{"compound": "gamma-LiBO2", "lab value": "LiBO2 (P21/c): density = 2.18 g/cm³", "method": "r2SCAN", "density ρ [g/cm^3]": 2.90, "energy relative to the most stable decomposition products [meV atom⁻¹]": -25, "E_coh [eV per atom]": 5.92}
{"compound": "LiSrBiSe3", "space_group": "Imm2", "method": "r2SCAN+rVV10", "magnetic moment per atom [μB per atom]": 0.00}
{"compound": "hexagonal ThPdIn", "space_group": "P-62m", "method": "r2SCAN", "formation energy [eV per atom]": -0.81}
{"compound": "rhombohedral GaSbO3", "space_group": "R3m", "method": "r2SCAN+rVV10", "static dielectric constant": 14.6}
{"compound": "tetragonal ordered Cs0.5Li0.5Br", "space_group": "P4/nmm", "method": "PBEsol, at 300 K with vibrations", "atomic volume at room temperature with phonon contributions (PBEsol) [Å³/atom]": 33.55}
{"compound": "Sc2InN", "space_group": "P63/mmc", "method": "r2SCAN+rVV10", "formation energy [eV per atom]": -1.38}
{"compound": "Na2PdPt", "space_group": "Fm-3m", "method": "LDA", "formation energy [eV per atom]": 0.20}
{"compound": "orthorhombic K4ZnBeO4", "space_group": "I222", "method": "HSE06", "calculated smallest direct gap [eV]": 4.49}
{"compound": "SrAuBi", "space_group": "P63mc", "method": "r2SCAN", "density ρ [g/cm^3]": 9.13, "energy relative to the most stable decomposition products [meV atom⁻¹]": -68, "E_coh [eV per atom]": 3.35, "electronic DOS g(EF) [per eV per atom]": 0.04}
{"compound": "hexagonal NaRa(CO3)F", "space_group": "P-6", "method": "r2SCAN", "magnetic moment per atom [μB per atom]": 0.00}
{"compound": "antifluorite Rb2O", "space_group": "Fm-3m", "method": "r2SCAN+rVV10", "magnetic moment per atom [μB per atom]": 0.00}
{"compound": "monoclinic Tl2SnS3", "space_group": "C2/m", "lab value": "volume = 27.15 Å³/atom (diffraction)", "method": "r2SCAN+rVV10", "volume [Å³/atom]": 27.1}
{"compound": "rhombohedral Y2Pt3Ga", "space_group": "R-3m", "method": "PBE", "volume [Å³/atom]": 18.9}
{"compound": "trigonal Sc3Cd3CN", "space_group": "P3m1", "method": "r2SCAN+rVV10", "spectral width of the hyperbolic region [eV]": 0.45, "C* value in CIELAB colour space": 0.00, "L*": 82, "CIELAB red–green component": 0.00, "b* component in CIE L*a*b* color space": 0.00, "minimum plasma frequency over polarization directions [eV]": 1.04}
{"compound": "orthorhombic KSrAs", "space_group": "Pnma", "method": "r2SCAN+rVV10 with independent particles and r2SCAN+rVV10's gap", "IPA optical dielectric constant": 6.24, "spread of the absorption onset energy E_onset between polarisations [eV]": 0.42}
{"compound": "Rb2PdI2Br4", "space_group": "I4/mmm", "method": "r2SCAN", "optical permittivity ε_opt": 9.97}
{"compound": "NH4Na2I3", "space_group": "Imm2", "method": "r2SCAN+rVV10", "min. optical phonon freq. [cm-1]": 26, "maximum zone-center phonon frequency with LO-TO splitting [cm-1]": 3442, "in-phase vibration frequency of Na and its periodic replicas [cm-1]": 101}
{"compound": "trigonal LiCaYN2", "space_group": "P3m1", "method": "r2SCAN+rVV10", "remark": "without LO-TO splitting", "highest phonon wavenumber at q = 0 (without LO–TO splitting) [cm-1]": 551}
{"compound": "trigonal In3I2Br", "space_group": "P-3m1", "method": "r2SCAN+rVV10", "magnetic moment per atom [μB per atom]": 0.00}
{"compound": "Na3H2", "space_group": "Pm-3m", "method": "r2SCAN", "max. atomic moment [Bohr magnetons]": 0.04, "magnetization [T]": 0.12, "absolute value of the spin polarization at EF [%]": 67, "E(lowest non-FM order) − E(FM) [meV per magnetic atom]": 12}
{"compound": "K2LiBi", "space_group": "P63/mmc", "system": "temperature: 600", "method": "PET-OMat, anharmonic (SCPH), on a structure that the potential relaxed and DFT didn't", "lowest static mode wavenumber in the superlattice at 600 K from SCPH using a machine-learned force field [cm-1]": 19, "lowest static phonon frequency among unit-cell-doubling modes at 600 K from SCPH using a machine-learning interatomic potential [cm-1]": 19, "lowest static optical phonon frequency at Γ (SCPH, ML potential, 600 K) [cm-1]": 29, "anharmonicity measure σ including zero-point motion at 600 K from SCPH with a machine-learned potential": 0.47, "V(600 K) from SCPH with an ML potential [Å³/atom]": 39.95, "vibrational free energy at 600 K from SCPH with a machine-learned potential [meV atom⁻¹]": -230.3}
{"compound": "Li2PdBe", "space_group": "F-43m", "method": "r2SCAN", "volume [Å³/atom]": 12.0}
{"compound": "triclinic ordered In0.5Ga0.5S", "space_group": "P-1", "method": "DD-r2SCANH with spin-orbit coupling", "difference between the lowest direct and fundamental band gaps (E_dir − Eg) in DD-r2SCANH [eV]": 0.22}
{"compound": "orthorhombic Sr(OH)F", "space_group": "Pmn2_1", "method": "r2SCAN, for one domain at 0 K", "absolute c-axis piezoelectric strain coefficient d33 [pC/N]": 8.0}
{"compound": "orthorhombic SrTe2I", "space_group": "Cmcm", "method": "a learned potential, which relaxed it where DFT didn't", "MLIP-relaxed volume [Å³/atom]": 33.20, "ΔEf (MLIP-only relaxation) [eV per atom]": -1.211, "ML-predicted energy above hull at the ML-relaxed geometry [meV atom⁻¹]": 34}
{"compound": "tetragonal NaCaBi", "space_group": "P4/nmm", "method": "HSE06", "calculated electronic band gap [eV]": 1.05}
{"compound": "KSnAs", "space_group": "R3m", "method": "HSE06+D3", "formation energy [eV per atom]": -0.46}
{"compound": "tetragonal Th2COF2", "space_group": "P-4m2", "method": "HSE06", "magnetic moment per atom [μB per atom]": 0.00}
{"compound": "hexagonal RbZnSb", "space_group": "P6_3/mmc", "method": "HSE06", "formation energy [eV per atom]": -0.47}
{"compound": "HfI", "space_group": "P4/nmm", "method": "r2SCAN", "energy width ΔE of the transparent range above the lowest plasmon resonance [eV]": 0.00, "spectral width of the hyperbolic region [eV]": 0.40, "C* value in CIELAB colour space": 6, "L*": 62, "CIELAB red–green component": -2, "b* component in CIE L*a*b* color space": -6}
{"compound": "Zr4Ti3GeO16", "space_group": "P1", "method": "r2SCAN", "incompressibility [GPa]": 180}
{"compound": "rhombohedral K4Nb3SbO12", "space_group": "R3m", "method": "G0W0 with spin-orbit coupling", "calculated electronic band gap [eV]": 4.22}